First-principles data

formula  space group  method  result  experiment
NiTa2S5  Cmcm  rVV10  mean atomic volume 20.1 Å³/atom  -
type-II clathrate Na3Si17  -  optB88-vdW  ΔHf 0.01 eV/atom  -
B1 RbCl  -  PBE  static relative permittivity 5.7  static permittivity = 4.9 (single crystal, 293 K, at 1 kHz)
Hf3Si2  P4/mbm  r²SCAN+rVV10  ΔHf -0.86 eV/atom  -
NaCl-type CeS  -  LAK  spin magnetic moment μS on the cerium atom 1.08 Bohr magnetons  ordered moment = 0.57 μB (for Ce)
CuFeSe2  P-42m  BEEF-vdW  spin magnetic moment μS on the iron atom 2.98 Bohr magnetons  -
O3-VLiO2  -  revPBE+D3  unit-cell edge length a 2.814 angstrom; lattice parameter c 14.570 angstrom  a = 2.84, c = 14.7 Å (α-NaFeO2 type)
MgTe2O5  Pbcn  r²SCAN, corrected for spin-orbit coupling  theoretical band gap Eg 2.69 eV  -
rock-salt NbC  -  SCAN  ΔHf -0.60 eV/atom  formation enthalpy = -33.6 kcal/mol (cubic)
In2BaO4  P21/c  HSE06  ΔHf -1.93 eV/atom  -
ZrSi2  Cmcm  LAK  ΔHf -0.55 eV/atom  formation enthalpy = -159 kJ/mol, or -0.549 eV/atom (C49, 298 K)
Be2SiO4  R-3  AM05  B0 178 GPa  bulk modulus = 212.8 GPa (phenacite, single crystal, 298 K, adiabatic)
CdTe  -  B3LYP  static relative permittivity 11.4  static permittivity = 10.2 (zincblende, 300 K)
RhCeAs  Pnma  HSEsol  theoretical band gap Eg 0.00 eV  -
alpha-GaTe  -  revTPSS  longitudinal elastic wave velocity 2.10 km/s; S-wave velocity VS 1.31 km/s; Debye temperature θD 112 K  Debye temperature = 158 K (monoclinic)
orthorhombic CuTe  -  PBE0  unit-cell edge length a 3.121 angstrom; lattice parameter b 4.096 angstrom; lattice parameter c 7.606 angstrom  a = 3.154, b = 4.093, c = 6.962 Å (vulcanite, orthorhombic Pmmn, on the paper's own axes)